Q: What does GGA-PBE give for N at the O position (site 2 of 4) in barium strontium ruthenium oxide (BaSrRu$_2$O$_6$) (space group Amm2, no. 38) (1 in 18)?
A: The length of lattice vector a is 7.540 Å, the lattice parameter b is 3.282 Å, the c-axis length is 10.48 Å, the avg. dopant–NN distance (2 neighbors) is 1.780 Å and the ΔV/V (per-atom volumes) is 0.334 %.

Task: estimate the GGA-PBE result for IrCoSi4 (space group P4/mmm).
Answer: length of lattice vector a 3.843 Å, c-axis length 5.756 Å, density 7.100 g/cm3, nearest-neighbor distance averaged over all atoms 2.352 Å and shortest interatomic distance d$_{min}$ 2.327 Å

In experiments on ZrTiO4 (orthorhombic, Pbcn), the density is 5.15 g/cm³ (theoretical density from unit cell).
Task: estimate the GGA-PBE result for zirconium titanium oxide (ZrTiO$_4$) (space group P2$_1$/m, no. 11).
Answer: length of lattice vector a 5.369 Å, lattice parameter b 3.459 Å, c-axis length 7.413 Å, density 5.029 g/cm3, nearest-neighbor distance averaged over all atoms 1.977 Å and ∠(a, c) of the conventional cell 103.0 °

Q: What does r²SCAN give for Sn at the Al position in AlAs$_2$Ga$_2$Sb (space group P3m1, no. 156) (1 in 4)?
A: The length of lattice vector a is 4.174 Å, the c-axis length is 10.16 Å, the avg. dopant–NN distance (4 neighbors) is 2.730 Å and the ΔV/V (per-atom volumes) is 3.051 %.

Task: estimate the GGA-PBEsol result for lanthanum lutetium scandium oxide (La$_2$LuScO$_6$) (space group Pm, no. 6).
Answer: length of lattice vector a 6.226 Å, lattice parameter b 4.005 Å and c-axis length 6.650 Å

Q: What does GGA-PBE give for CdGeLi$_2$O$_4$ (space group C222$_1$, no. 20)?
A: The length of lattice vector a is 7.686 Å, the lattice parameter b is 8.201 Å and the c-axis length is 6.530 Å.

Task: estimate the r²SCAN result for In at the Al position (site 1 of 2) in D022 Al$_3$V (1 in 27).
Answer: length of lattice vector a 3.763 Å, c-axis length 8.277 Å, avg. dopant–NN distance (12 neighbors) 2.797 Å and ΔV/V (per-atom volumes) 1.439 %

Task: estimate the PBE+D3(BJ) result for HfS$_2$Se$_2$Zr (space group P$\bar{3}$m1, no. 164).
Answer: length of lattice vector a 3.668 Å and c-axis length 11.82 Å

Task: estimate the GGA-PBEsol result for Nb at the Hf position in hafnium tungsten oxide (HfWO$_4$) (space group P4/mmm, no. 123) (1 in 4).
Answer: length of lattice vector a 3.526 Å, c-axis length 4.874 Å, avg. dopant–NN distance (8 neighbors) 2.159 Å and ΔV/V (per-atom volumes) -0.519 %

Task: estimate the GGA-PBEsol result for HfO$_4$Si (space group Cmmm, no. 65).
Answer: length of lattice vector a 6.319 Å, lattice parameter b 6.495 Å and c-axis length 2.942 Å

Q: What does GGA-PBEsol give for As at the S position (site 1 of 3) in Cd$_2$SSe (space group P1, no. 1) (1 in 6)?
A: The length of lattice vector a is 4.221 Å, the lattice parameter b is 7.298 Å, the c-axis length is 11.20 Å, the avg. dopant–NN distance (4 neighbors) is 2.582 Å and the ΔV/V (per-atom volumes) is 0.844 %.

Experiment gives GaSb (F-43m) a = 6.095 Å (sphalerite, 298 K).
Task: estimate the GGA-PBEsol result for gallium antimonide (GaSb).
Answer: length of lattice vector a 6.111 Å

Task: estimate the LDA result for Ge$_4$Si$_3$Sn (space group R3m, no. 160).
Answer: length of lattice vector a 3.984 Å and c-axis length 39.21 Å

Task: estimate the GGA-PBE result for GePt$_4$Si (space group C2/m, no. 12).
Answer: length of lattice vector a 7.356 Å, lattice parameter b 3.976 Å and c-axis length 7.368 Å

Task: estimate the PBE+D3(BJ) result for Hf$_3$S$_3$Se$_5$Ta (space group Pm, no. 6).
Answer: length of lattice vector a 5.986 Å, lattice parameter b 3.595 Å, c-axis length 12.47 Å, density 7.473 g/cm3, nearest-neighbor distance averaged over all atoms 2.561 Å and ∠(a, c) of the conventional cell 90.08 °

Q: What does r²SCAN give for Sn substituting for Ge in Si4C3Ge (space group Amm2) (1 in 4)?
A: The length of lattice vector a is 3.154 Å, the lattice parameter b is 6.723 Å, the c-axis length is 9.600 Å, the avg. dopant–NN distance (4 neighbors) is 2.442 Å and the ΔV/V (per-atom volumes) is 0.960 %.

Measurements on LuRu2Si2 (I4/mmm) find a = 4.131, c = 9.411 Å (diffraction).
Task: estimate the GGA-PBE result for lutetium ruthenium silicide (LuRu$_2$Si$_2$) (space group I4/mmm, no. 139).
Answer: length of lattice vector a 4.157 Å, c-axis length 9.479 Å, density 8.785 g/cm3, nearest-neighbor distance averaged over all atoms 2.527 Å and shortest interatomic distance d$_{min}$ 2.370 Å

Task: estimate the GGA-PBEsol result for rock-salt InN (space group Fm-3m).
Answer: length of lattice vector a 4.647 Å

Task: estimate the PBE+D3(BJ) result for P at the Se position (site 1 of 4) in MoS$_2$Se$_2$W (space group P3m1, no. 156) (1 in 12).
Answer: length of lattice vector a 3.213 Å, c-axis length 24.59 Å, avg. dopant–NN distance (3 neighbors) 2.401 Å and ΔV/V (per-atom volumes) -1.172 %

Q: What does GGA-PBE give for lithium bismuth iodide (LiBiI$_4$) (space group Imma, no. 74)?
A: The length of lattice vector a is 8.724 Å, the lattice parameter b is 8.964 Å, the c-axis length is 12.55 Å, the density is 4.895 g/cm3, the nearest-neighbor distance averaged over all atoms is 3.061 Å and the shortest interatomic distance d$_{min}$ is 3.000 Å.

Task: estimate the GGA-PBE result for I at the Te position in B1 SrTe (1 in 16).
Answer: length of lattice vector a 6.710 Å, avg. dopant–NN distance (6 neighbors) 3.467 Å and ΔV/V (per-atom volumes) -0.346 %

Q: What does r²SCAN give for Au at the Zn position in C15 HfZn$_2$ (1 in 16)?
A: The length of lattice vector a is 7.299 Å, the avg. dopant–NN distance (6 neighbors) is 2.626 Å and the ΔV/V (per-atom volumes) is 0.992 %.

Task: estimate the r2SCAN+D3(BJ) result for Cl at the Se position in Mo$_2$S$_3$Se (space group P2$_1$/m, no. 11) (1 in 4).
Answer: length of lattice vector a 5.545 Å, lattice parameter b 3.197 Å, c-axis length 12.49 Å, avg. dopant–NN distance (3 neighbors) 2.530 Å and ΔV/V (per-atom volumes) -0.578 %

Q: What does PBE+D3(BJ) give for Te at the I position in ISbSe (space group Pnma, no. 62) (1 in 8)?
A: The length of lattice vector a is 8.624 Å, the lattice parameter b is 4.106 Å, the c-axis length is 10.31 Å, the avg. dopant–NN distance (2 neighbors) is 3.018 Å and the ΔV/V (per-atom volumes) is -0.907 %.

Task: estimate the GGA-PBEsol result for an ultrathin sheet of SbSe$_4$V.
Answer: length of lattice vector a 3.525 Å, lattice parameter b 6.635 Å, nearest-neighbor distance averaged over all atoms 2.516 Å, vertical distance between the top and bottom atoms 3.083 Å and mean separation ⟨d⟩ between selenium and its 3 closest neighbors 2.610 Å

Task: estimate the GGA-PBEsol result for Si substituting for Ga (site 1 of 2) in InGa2AlO6 (space group Cm) (1 in 6).
Answer: length of lattice vector a 12.50 Å, lattice parameter b 3.071 Å, c-axis length 5.944 Å, avg. dopant–NN distance (4 neighbors) 1.665 Å and ΔV/V (per-atom volumes) 0.337 %

Task: estimate the r²SCAN result for Si at the As position (site 4 of 6) in indium aluminum arsenide (In$_5$AlAs$_6$) (space group P1, no. 1) (1 in 12).
Answer: length of lattice vector a 4.218 Å, lattice parameter b 7.440 Å, c-axis length 11.30 Å, avg. dopant–NN distance (4 neighbors) 2.554 Å and ΔV/V (per-atom volumes) -0.138 %

Task: estimate the GGA-PBE result for SSeTi$_2$ (space group Imm2, no. 44).
Answer: length of lattice vector a 3.346 Å, lattice parameter b 6.626 Å and c-axis length 5.799 Å

Q: What does GGA-PBEsol give for a (110)-oriented film of GaBi intermetallic (about 9 Å thick)?
A: The length of lattice vector a is 4.477 Å, the lattice parameter b is 6.332 Å, the nearest-neighbor distance averaged over all atoms is 2.733 Å and the vertical distance between the top and bottom atoms is 7.350 Å.

Q: What does GGA-PBEsol give for zirconium titanium vanadium nitride (Zr$_2$Ti$_2$VN$_5$) (space group Imm2, no. 44)?
A: The length of lattice vector a is 3.065 Å, the lattice parameter b is 4.361 Å, the c-axis length is 15.29 Å, the density is 6.486 g/cm3, the nearest-neighbor distance averaged over all atoms is 2.131 Å and the shortest interatomic distance d$_{min}$ is 2.067 Å.

Q: What does r²SCAN give for gallium aluminum nitride (Ga$_3$AlN$_4$) (space group P$\bar{4}$3m, no. 215)?
A: The length of lattice vector a is 4.471 Å.

Task: estimate the GGA-PBEsol result for CdMgTe2 (space group P-4m2).
Answer: length of lattice vector a 4.569 Å, c-axis length 6.431 Å, density 4.847 g/cm3, nearest-neighbor distance averaged over all atoms 2.789 Å and mean separation ⟨d⟩ between magnesium and its 4 closest neighbors 2.784 Å